Simulation summary

CuZn2GaPo4 (Pmn2_1, orthorhombic) by DFT-r2SCAN -> density ρ 7.34 g/cm³, signed distance to the hull of all other phases (positive above) 42 meV atom⁻¹, cohesive energy 2.49 eV per atom, DOS at EF 0.00 per eV per atom
Re2Co21B6 (Fm-3m, cubic) by DFT-r2SCAN -> V/N 9.6 Å³/atom; vs observed: volume = 10.02 Å³/atom (diffraction)
(SBrF2)(BF4) (Cm, monoclinic) by r2SCAN+D3 -> net magnetization 0.00 μB/atom
double perovskite Sr2AlTaO6 (Fm-3m, cubic) by DFT-r2SCAN -> computed band-gap energy 4.19 eV
ZrTeSe (P3m1, trigonal) by r2SCAN+rVV10 -> net magnetization 0.00 μB/atom
Cs2Co2S2Cl (I4/mmm, tetragonal) by r2SCAN+rVV10 -> density ρ 4.81 g/cm³, cohesive energy 3.90 eV per atom, DOS at EF 0.344 per eV per atom
KCuF4 (Cmc21) by DFT-r2SCAN -> V/N 13.9 Å³/atom
MgNiAl2 (Fm-3m) by DFT-PBE -> E_f -0.12 eV per atom